Cu3Al2GaS6 (space group C2/m, #12) | DFT-PBEsol | bulk modulus B_0: 81 GPa
CsCl-type CoSi (space group Pm-3m), +0.5% uniaxial strain along [001] | DFT-PBEsol | density of electronic states g(E) within roughly 0.2 eV on either side of the Fermi level: 0.896 states/eV per atom | Fermi velocity averaged over the Fermi surface: 2.596 10⁵ m/s | spin polarisation near the Fermi level: -52.36 % | maximum atom-resolved spin moment: 0.471 μ_B | elastic strain energy: -0.182 meV atom⁻¹ | applied uniaxial stress (σ > 0 for tension): -0.672 GPa
AlN (space group R3m), -0.8% uniaxial strain along [0001] | PBEsol+D3(BJ) | computed direct gap E_g,dir: 4.351 eV; vs experimental value: AlN (F-43m): smallest direct gap 5.93 eV (film, spectroscopic ellipsometry)
double perovskite strontium aluminum niobate | r²SCAN+D3(BJ)-ATM | static dielectric constant: 25; vs experimental value: static permittivity 19 (ceramic, at 8.3 GHz, sintered in oxygen)
Ag2CuAsS4 (space group I-4, #82) | HSE12 | computed electronic band gap: 2.1 eV
La6Al2CO (space group Fm-3m, #225) | PET-OMAD-S (machine-learned potential) | bulk modulus B_0: 60 GPa
CsSn2F5 (space group I4/mmm, #139) | DFT-PBEsol | computed electronic band gap: 2.9 eV
CsNa2Sb (space group Fm-3m, #225) | hybrid DFT (HSE06) | computed direct gap E_g,dir: 1.329 eV
Zn4SSeTe2 (space group Cm, #8), +3% axial strain along [010] at fixed cross-section | DD-r²SCANH | computed direct gap E_g,dir: 1.539 eV
3R-molybdenum diselenide, -1.6% [0001] uniaxial strain | rev-vdW-DF2 (remark: without LO-TO splitting) | highest-frequency Γ mode without LO–TO splitting: 341 cm⁻¹; vs experimental value: MoSe2 (2H, P63/mmc): highest zone-centre phonon 353 cm⁻¹ (few layers, film, 2 layers, 300 K, confocal Raman)
Ti2MoSi6 (space group C222), on the lattice of W2MoSi6 | DFT (r2SCAN) | density of electronic states g(E) within roughly 0.2 eV on either side of the Fermi level: 0.285 states/eV per atom
Nb3Cu (space group Cmmm, #65) | DFT-PBEsol | density of electronic states g(E) within roughly 0.2 eV on either side of the Fermi level: 0.794 states/eV per atom | Fermi velocity averaged over the Fermi surface: 4.332 10⁵ m/s | Hill shear modulus: 50.32 GPa | aggregate Young's modulus Y (VRH): 137.9 GPa | polarization-averaged intraband plasma energy: 6.041 eV | directionally averaged resistivity–mean free path product: 7.972 10⁻¹⁶ Ω m²
Cu2CdSiSeTe3 (space group Cm, #8), -2% [100] uniaxial strain | r²SCAN+SOC | elastic strain energy: 2.211 meV atom⁻¹ | applied uniaxial stress (σ > 0 for tension): -1.336 GPa
H2As2ZrO6 (space group P-3m1, #164), with the lattice vectors of H2P2ZrO6 | HSE06+D3 (remark: without LO-TO splitting) | highest-frequency Γ mode without LO–TO splitting: 2368 cm⁻¹
TlHI2 (space group C2/c) | DD-r²SCANH | computed direct gap E_g,dir: 4.733 eV
CaAu5Zn (space group I-4m2, #119) | HSE12s+SOC (remark: doubtful) | density of electronic states g(E) within roughly 0.2 eV on either side of the Fermi level: 0.333 states/eV per atom
ordered Cd0.75Zn0.25O (space group P-43m, #215), (110) plane strained biaxially by -1% | DFT-PBEsol | wavenumber of the lowest-lying optical phonon at the Brillouin zone centre (negative if imaginary): 70.41 cm⁻¹
Zr2BiSb (space group R3m, #160), -2.25% [0001] uniaxial strain | DFT-PBEsol | computed electronic band gap: 0.0 eV
rock-salt cesium fluoride | DFT-PBEsol | conduction-band effective mass: 0.40 m0
C (carbon) (space group Fd-3m, #227) | PET-OMAD-S (machine-learned potential) | orientation-averaged phonon thermal conductivity at 300 K: 2007 W/m-K | directionally averaged lattice thermal conductivity at 300 K without isotope scattering: 2682 W/m-K; vs experimental value: thermal conductivity 2000 W/(m K) (diamond, type I)
Cs2K3NaH4F2 (space group C2, #5) | DFT (r2SCAN) | calculated density: 2.652 g/cm³ | mean nearest-neighbor separation: 2.554 Å | cell parameter a: 6.534 Å | cell parameter along the b axis: 13.51 Å | c-axis length: 6.540 Å | conventional-cell β: 103.5 °
Nb3Mo (space group P4/mmm) | hybrid DFT (HSE06) | density of electronic states g(E) within roughly 0.4 eV on either side of the Fermi level: 0.988 states/eV per atom
Sr2Sn3O8 (space group C2/m, #12) | r²SCAN+D3(BJ)-ATM | static dielectric constant: 9
TiWS2Te2 (space group P-6m2, #187), +2% [11-20] uniaxial strain | optPBE-vdW | average volume per atom: 23 A^3/atom